orthorhombic Ag2CrO4 (silver chromate) (Pnma); HSE; V/N: 14.5 Å^3/atom; vs lab value: volume 13.99 Å³/atom (diffraction)
hexagonal Mn3Fe3As2P (P-62m); r²SCAN; rigidity modulus: 85 GPa; E-modulus: 217 GPa
hexagonal ScRu3Be2Al6 (P6/mmm); r2SCAN, harmonic; min ω_opt(Γ) (r2SCAN, < 0 if imaginary): 100 cm^-1; r2SCAN wavenumber of the highest optical mode at Γ excluding the non-analytical term: 591 cm^-1; lowest r2SCAN vibrational frequency among modes that double the unit cell (negative for an imaginary mode): 52 cm^-1; softest unstable phonon frequency calculated with the r2SCAN functional (negative, or 0 if there is none): 0 cm^-1; phonon cutoff frequency from r2SCAN: 591 cm^-1; phonon DOS centroid (r2SCAN): 280 cm^-1
orthorhombic SbAsS3 (Pnma), Ge at the As position; the study of a defect (r2SCAN+rVV10, along one configuration coordinate); defect Huang-Rhys factor S: 17.7; room-temperature linewidth of the acceptor emission band: 0.39 eV
rhombohedral Ta13S27 (R3); r2SCAN+rVV10 (remark: the magnetic order is undecided); magnetic moment: 0.00 Bohr magnetons per atom
monoclinic Na3PtO4 (P2/c); r2SCANh; max. atomic moment: 0.32 Bohr magnetons; net magnetization: 0.00 T; energy of the lowest non-ferromagnetic order relative to the ferromagnetic state: -2 meV per magnetic atom
orthorhombic NaO2 (sodium superoxide) (Cmcm); r²SCAN; rigidity modulus: 28 GPa; E-modulus: 70 GPa
rhombohedral MgSiF6 (magnesium hexafluorosilicate) (R-3), (01-12) facet; r²SCAN; E_surf: 0.51 J/m^2
Pt6InGa5 (P6/mmm); r²SCAN; formation energy from the elements: -0.61 eV per atom
monoclinic NiIrGe2 (P2_1/c); r2SCAN+rVV10; D_calc: 11.40 g/cm3; ΔE vs. competing phases: -37 meV/atom; cohesive energy per atom: 5.52 eV per atom; density of states at the Fermi level: 0.18 per eV per atom
tetragonal CrTaO4 (chromium tantalate) (I4_1md), (100) facet; r2SCAN+rVV10; VBM depth below vacuum: 6.49 eV
orthorhombic Hf4Ge2SbTe (Amm2); r²SCAN; V/N: 21.2 Å^3/atom
trigonal Ti9Ta3Pd2Au14C8 (P-3m1); r²SCAN; D_calc: 12.87 g/cm3; ΔE vs. competing phases: 19 meV/atom; cohesive energy per atom: 5.68 eV per atom; density of states at the Fermi level: 0.32 per eV per atom
rhombohedral LaCu3S3(2-1-16) (R-3); r2SCAN+rVV10; E_surf: 0.67 J/m^2
cubic Bi3Co3O11 (Pn-3); r²SCAN (remark: the magnetic order is undecided); max. atomic moment: 0.45 Bohr magnetons; net magnetization: 0.13 T; abs((N_↑ − N_↓)/(N_↑ + N_↓)) at EF: 100 %; energy of the lowest non-ferromagnetic order relative to the ferromagnetic state: 1 meV per magnetic atom
orthorhombic perovskite yttrium scandate; r²SCAN; formation energy from the elements: -3.85 eV per atom
orthorhombic NaPd3Ge2 (Imma); r²SCAN; formation energy from the elements: -0.50 eV per atom
CdSiSb2 (I-42d); DD-RSH-CAM with spin-orbit coupling; computed band gap Eg: 0.69 eV
orthorhombic AlTiSbO6 (Pnc2); HSE; computed band gap Eg: 4.04 eV
monoclinic MgIr5Ag2 (P2/m); r²SCAN; D_calc: 16.70 g/cm3; ΔE vs. competing phases: 173 meV/atom; cohesive energy per atom: 5.34 eV per atom; density of states at the Fermi level: 0.62 per eV per atom
hexagonal Pd6SnSi2(11-21) (P-6); r²SCAN (remark: on the PdSnSi side of (11−21), nearest to Pd and Si); r²SCAN barrier height ΔE‡ for dissociating adsorbed CO2: 0.52 eV; r²SCAN transition state energy for dissociative chemisorption of CO2: 0.40 eV; CO2 dissociated-state energy with the fragments next to each other (r2SCAN meta-GGA): 0.18 eV
monoclinic EuZn7V16O48 (C2/m); r²SCAN (remark: the magnetic order is undecided); magnetic moment: 0.10 Bohr magnetons per atom
rhombohedral Rh6Pt3Sn(0001) (R-3m); r²SCAN; electron work function: 5.03 eV
monoclinic Y4Hf6Ga2N5 (C2/m); r²SCAN; V/N: 16.7 Å^3/atom
monoclinic Y12Bi3PdSe8 (C2/m); r2SCAN+rVV10; formation energy from the elements: -1.72 eV per atom
cubic Ca3Co2Ge3O12 (Ia-3d); r2SCAN+U; V/N: 11.6 Å^3/atom
monoclinic Sr4ON2 (P2/m); r²SCAN (remark: the magnetic order is undecided); max. atomic moment: 0.22 Bohr magnetons; net magnetization: 0.00 T; abs((N_↑ − N_↓)/(N_↑ + N_↓)) at EF: 86 %; energy of the lowest non-ferromagnetic order relative to the ferromagnetic state: 2 meV per magnetic atom
tetragonal LiCa7Te8F48 (I4mm); r2SCAN0 (remark: the magnetic order is undecided); magnetic moment: 0.02 Bohr magnetons per atom
monoclinic WAs2 (tungsten diarsenide) (C2/m); GGA-PBEsol; D_calc: 11.07 g/cm3; ΔE vs. competing phases: -20 meV/atom; density of states at the Fermi level: 0.38 per eV per atom
CoIrIn6 (Cmmm); r²SCAN; bulk modulus: 89 GPa
orthorhombic Nd3NS3(100) (Pnma); the study of adsorption in HSE06 (starting from r2SCAN's structures); E_ads of CO (HSE06): -0.29 eV
tetragonal PdPt4SiSb (P4/mmm); r²SCAN; mean specific surface energy of the Wulff polyhedron: 1.32 J/m^2; area fraction of the dominant facet family in the Wulff shape: 28 %; flatness of the Wulff polyhedron: 1.34; elongation of the equilibrium crystal shape: 1; ECS sphericity: 0.95; 5 nm particle formation energy: -0.335 eV per atom